Calculations on TaHfMo₄ (P3̄m1) with rSCAN yield a density of states within about 0.2 eV of the Fermi level of 0.706 states/eV per atom.

With GGA-PBEsol, we obtain for MoSi2-type Au₂Al (+1.6% uniaxial strain along [110]) a volume of 16.2 Å³/atom.

Calculations on ordered MgTe₀.₅Se₀.₅ (P4̄m2) with r2SCAN meta-GGA yield a volume of 29.8 Å³/atom.

Calculations on ordered In₀.₇₅Al₀.₂₅P (R3m) with HSE06 hybrid DFT yield a calculated band gap of 1.91 eV. As measured, In0.75Al0.25P (alloy, P63mc) has a band gap of 2.05 eV (nanostructure, 300 K, cathodoluminescence).

With GGA-PBEsol, we obtain for BaMg₆Al₂ (P4/mmm) a volume of 24.7 Å³/atom.

Calculations on Cs₂KRuH₆ (Fm3̄m) with r2SCAN meta-GGA (remark: doubtful: the run may have ended in a false, metastable or unconverged electronic or spin state) yield a lowest optical phonon at the zone centre (negative if imaginary) of -849.1 cm⁻¹.

Calculations on In2AlNSb2 (I-4m2) with DFT-LDA yield a volume of 25.0 Å³/atom.

Calculations on Cd₄Hg₃S₆Se (R3m) (at 4 GPa) with HISS+SOC yield a calculated smallest direct gap of 1.018 eV.

With MS0, we obtain for ordered CuIn₀.₅Ga₀.₅Te₂ (I4̄) (at 8 GPa) a calculated smallest direct gap of 0.813 eV. Measurements on CuIn0.5Ga0.5Te2 (alloy, I-42d) find a band gap of 1.27 eV (film, optical absorption).

With GGA-PBEsol, we obtain for ZnAlNO (Pmc2₁) a lowest optical phonon at the zone centre (negative if imaginary) of 103.1 cm⁻¹, a mean electronic relative permittivity of 4.580 and a long-wavelength refractive index (mean over directions) of 2.140.

With GGA-PBEsol, we obtain for Ba2ZrTiO6 (Fm-3m) (-1.5% uniaxial strain along [111]) (remark: without LO-TO splitting) a highest zone-center phonon of 787 cm-1.

Calculations on In₂B₃Sb₅ (R3m) with PET-MAD-S 1.6 (machine-learned potential) (remark: without LO-TO splitting) yield a highest zone-center phonon of 607 cm-1.